Computed values

r²SCAN gives HfTi2GaC (P4/mmm) a relative change in magnetic moment per unit volumetric strain, (dM/M)/(dV/V) of 5.04 and a bulk modulus of 155 GPa. r²SCAN gives TiMnCo2Ir2Al2 (P-4m2) a relative change in magnetic moment per unit volumetric strain, (dM/M)/(dV/V) of 0.89 and a bulk modulus of 206 GPa. r²SCAN+rVV10 gives CrNbSe4 (P2/m) a relative change in magnetic moment per unit volumetric strain, (dM/M)/(dV/V) of 0.19 and a bulk modulus of 30.4 GPa. r²SCAN gives Pd3Pt6Ag (P-3m1) a relative change in magnetic moment per unit volumetric strain, (dM/M)/(dV/V) of 10.6 and a bulk modulus of 218 GPa. r²SCAN gives Cr5S4 (I4/m) a relative change in magnetic moment per unit volumetric strain, (dM/M)/(dV/V) of 0.67 and a bulk modulus of 52.7 GPa. r²SCAN gives V2MnGe (Ama2) a relative change in magnetic moment per unit volumetric strain, (dM/M)/(dV/V) of 3.14 and a bulk modulus of 136 GPa. r²SCAN gives BaYCu2O5 (P4/mmm) a relative change in magnetic moment per unit volumetric strain, (dM/M)/(dV/V) of 0.63 and a bulk modulus of 142 GPa. r²SCAN predicts that TiCuZnIn (Pmmm) has a relative change in magnetic moment per unit volumetric strain, (dM/M)/(dV/V) of 1.87 and a bulk modulus of 108 GPa. r²SCAN predicts that Ag6(AsF6)F6 (R-3) has a relative change in magnetic moment per unit volumetric strain, (dM/M)/(dV/V) of -0.03 and a bulk modulus of 43.7 GPa. r²SCAN predicts that Sc4CoNi2 (R-3m) has a relative change in magnetic moment per unit volumetric strain, (dM/M)/(dV/V) of 3.43 and a bulk modulus of 88.5 GPa. r²SCAN+U gives Sr2CoRhO6 (C2/m) a relative change in magnetic moment per unit volumetric strain, (dM/M)/(dV/V) of 0.02 and a bulk modulus of 161 GPa. r²SCAN predicts that Ti5TaFe6 (Cmmm) has a relative change in magnetic moment per unit volumetric strain, (dM/M)/(dV/V) of 8.59 and a bulk modulus of 140 GPa. r²SCAN predicts that V2MoRu3 (P4/mmm) has a relative change in magnetic moment per unit volumetric strain, (dM/M)/(dV/V) of 10.3 and a bulk modulus of 269 GPa. r²SCAN predicts that Cr3Mn (Immm) has a relative change in magnetic moment per unit volumetric strain, (dM/M)/(dV/V) of 1.22 and a bulk modulus of 84.0 GPa. r²SCAN gives Mn2Ga2Si (P-3m1) a relative change in magnetic moment per unit volumetric strain, (dM/M)/(dV/V) of 1.04 and a bulk modulus of 115 GPa. r²SCAN gives MgTiAl2 (P4/mmm) a relative change in magnetic moment per unit volumetric strain, (dM/M)/(dV/V) of 6.90 and a bulk modulus of 87.9 GPa. r²SCAN gives TiTa4Mn5 (P4/mmm) a relative change in magnetic moment per unit volumetric strain, (dM/M)/(dV/V) of 26.0 and a bulk modulus of 232 GPa. r²SCAN gives Y3CSb (Cmcm) a relative change in magnetic moment per unit volumetric strain, (dM/M)/(dV/V) of 0.93 and a bulk modulus of 78.0 GPa. r²SCAN predicts that ErCo12B6 (R-3m) (remark: 4f moments left out) has a relative change in magnetic moment per unit volumetric strain, (dM/M)/(dV/V) of 1.73 and a bulk modulus of 222 GPa. r²SCAN predicts that ZrTi2Pd4Sb4 (Pm) has a relative change in magnetic moment per unit volumetric strain, (dM/M)/(dV/V) of 4.72 and a bulk modulus of 109 GPa. r²SCAN gives Ca2VPt3Si4 (P-4m2) a relative change in magnetic moment per unit volumetric strain, (dM/M)/(dV/V) of 1.10 and a bulk modulus of 127 GPa. r²SCAN predicts that MnFe2SnC (C2/m) has a relative change in magnetic moment per unit volumetric strain, (dM/M)/(dV/V) of 1.04 and a bulk modulus of 129 GPa. r²SCAN predicts that ScMnCo2C (P4/mmm) has a relative change in magnetic moment per unit volumetric strain, (dM/M)/(dV/V) of 2.37 and a bulk modulus of 131 GPa. r²SCAN gives Ca2RhO4 (Pbam) a relative change in magnetic moment per unit volumetric strain, (dM/M)/(dV/V) of 0.04 and a bulk modulus of 133 GPa. r²SCAN predicts that Co7NiP4 (Pm) has a relative change in magnetic moment per unit volumetric strain, (dM/M)/(dV/V) of 1.70 and a bulk modulus of 207 GPa. r²SCAN predicts that Sc4Co3Pt (Pmmm) has a relative change in magnetic moment per unit volumetric strain, (dM/M)/(dV/V) of 1.71 and a bulk modulus of 113 GPa. r²SCAN+U predicts that SrCeI4 (C2/c) has a relative change in magnetic moment per unit volumetric strain, (dM/M)/(dV/V) of 0.97 and a bulk modulus of 21.8 GPa. r²SCAN predicts that VCr2Ga2 (C2/m) has a relative change in magnetic moment per unit volumetric strain, (dM/M)/(dV/V) of 1.01 and a bulk modulus of 103 GPa. r²SCAN predicts that Mn2N (P4_2/mnm) has a relative change in magnetic moment per unit volumetric strain, (dM/M)/(dV/V) of 0.73 and a bulk modulus of 124 GPa. r²SCAN gives MgHfTi (P4/nmm) a relative change in magnetic moment per unit volumetric strain, (dM/M)/(dV/V) of 10.4 and a bulk modulus of 67.3 GPa. r²SCAN predicts that Sc4CoAg3 (P4/mmm) has a relative change in magnetic moment per unit volumetric strain, (dM/M)/(dV/V) of 1.32 and a bulk modulus of 90.7 GPa. When MnCuSb (F-43m) is measured, the bulk modulus is 58.2 GPa (powder, synchrotron XRD in a diamond anvil cell). r²SCAN gives half-Heusler MnCuSb a relative change in magnetic moment per unit volumetric strain, (dM/M)/(dV/V) of 0.28 and a bulk modulus of 83.6 GPa.